Computed values

AM05 gives HfMgB4 (P6/mmm) (1/1 superlattice) an electronic density of states near the Fermi level (within about 0.4 eV) of 0.135 states/eV per atom, a Drude ħω_p (rms average over x, y and z) of 4.771 eV, an ωp (basal plane) of 4.430 eV, an unscreened plasma frequency along c of 5.389 eV, a product of resistivity and electron mean free path, averaged over directions of 18.63 10⁻¹⁶ Ω m² and an ab-plane ρ × λ of 21.32 10⁻¹⁶ Ω m². In the lab, MnGa4 (Im-3m) shows an ordered moment of 0.8 μB (cubic PtHg4 type, for Mn, 1.5 K, neutron powder diffraction). PBEsol predicts that MnGa4 (Im-3m) has an electronic density of states near the Fermi level (within about 0.4 eV) of 0.413 states/eV per atom and a largest atomic spin magnetic moment of 1.043 μB. TM gives AlB2-type ScB2 (P6/mmm) an electronic density of states near the Fermi level (within about 0.4 eV) of 0.287 states/eV per atom. LDA gives Pd2Ag2Al (Fmmm) an electronic density of states near the Fermi level (within about 0.4 eV) of 0.275 states/eV per atom. r2SCAN-L gives La2Rh4NiPtB2 (I4/mmm) an electronic density of states near the Fermi level (within about 0.4 eV) of 0.237 states/eV per atom and a mixing energy relative to LaRh2PtB and LaRh2NiB in the P4/mmm structure of -1.661 meV/atom. PBEsol predicts that SrZnNiSi2N (F222) has an electronic density of states near the Fermi level (within about 0.4 eV) of 0.330 states/eV per atom, a highest Γ-point phonon frequency of the simulation cell of 968.9 cm^-1 and a mixing energy relative to SrNi2Si2N and SrZn2Si2N in the I4/mmm structure of 18 meV/atom. HSE06 gives CsCl-type CoSi (Pm-3m) an electronic density of states near the Fermi level (within about 0.4 eV) of 0.103 states/eV per atom, a spin polarisation in the vicinity of the Fermi level of 45.78 % and a largest atomic spin magnetic moment of 1.085 μB. optB86b-vdW gives PtZn3 (P4/mmm) an electronic density of states near the Fermi level (within about 0.4 eV) of 0.277 states/eV per atom. PBEsol predicts that HfSc3Ta4Ga4 (I4mm) (-4.5% strain along [100], no Poisson relaxation) has an electronic density of states near the Fermi level (within about 0.4 eV) of 0.770 states/eV per atom, a strain-induced change in total energy of 35.46 meV/atom and an axial stress under uniaxial loading (tensile positive) of -14.01 GPa. LDA (VWN) gives L12 NbIr3 an electronic density of states near the Fermi level (within about 0.4 eV) of 0.438 states/eV per atom. r2SCAN predicts that Ge5C (P-6m2) (constrained to the Si5C lattice) has an electronic density of states near the Fermi level (within about 0.4 eV) of 0.135 states/eV per atom. PBEsol predicts that Ni5AuAg2 (Fmm2) has an electronic density of states near the Fermi level (within about 0.4 eV) of 1.524 states/eV per atom, a spin polarisation in the vicinity of the Fermi level of -45.00 %, a G_Hill of 51.36 GPa, a Hill-averaged Young's modulus of 140.8 GPa, a highest Γ-point phonon frequency of the simulation cell of 272.4 cm^-1 and a largest atomic spin magnetic moment of 0.446 μB. AM05 predicts that ScTiAg4 (P4/mmm) has an electronic density of states near the Fermi level (within about 0.4 eV) of 0.552 states/eV per atom, a spin polarisation in the vicinity of the Fermi level of 9.11 % and a largest atomic spin magnetic moment of 0.389 μB. LDA (VWN) gives LaTi2Ir3 (P4/mmm) an electronic density of states near the Fermi level (within about 0.4 eV) of 0.625 states/eV per atom. optB88-vdW gives B2Al4N3As3 (P3m1) an electronic density of states near the Fermi level (within about 0.4 eV) of 0.189 states/eV per atom. LDA predicts that TiNb2Al9 (Fmmm) (at 10 GPa) has an electronic density of states near the Fermi level (within about 0.4 eV) of 0.266 states/eV per atom.